Simulation summary

| Compound | Space group | System | Theory | Volume per atom [A^3/atom] | observed |
|---|---|---|---|---|---|
| PbTl4Te3 | I4/mcm | - | r2SCAN | 33.4 | volume 31.96 Å³/atom (diffraction) |
| Ge3Si7 | Imm2 | - | SevenNet-0 (machine-learned potential) | 21.3 | - |
| CoFe2CrTi4 | R3m | - | PBE | 13.1 | - |
| BaCu2SnSe4 | Ama2 | -1% biaxial strain in the (001) plane | PBE | 27.2 | unstrained BaCu2SnSe4 (Ama2): volume 26.37 Å³/atom (298 K, diffraction) |
| InGa2BAs4 | Pm | - | PET-OMAD-S (machine-learned potential) | 21.5 | - |
| chalcopyrite copper gallium telluride | - | - | PBEsol+D3(BJ) | 26.3 | - |
| Pb2SiGeN4 | P3m1 | under biaxial strain of +2% in the (0001) plane | PET-OMat-S+D3(BJ) (machine-learned potential) | 16.2 | - |
| WRuO4 | Cmmm | - | PET-OMAD-S (machine-learned potential) | 10.8 | - |
| Pb4GeSn3 | P2 | uniaxial strain ε = -1% along [001] | PET-OMat-S (machine-learned potential) | 38.2 | - |
| LuYSi2O7 | C2 | under biaxial strain of -0.75% in the (001) plane | MACE-MPA-0+D3(BJ) (machine-learned potential) | 12.7 | - |
| In5P4As | I-4m2 | - | r2SCAN | 26.3 | - |
| FeSi-type ruthenium monosilicide | - | under biaxial strain of +3.6% in the (001) plane | LDA | 13.2 | - |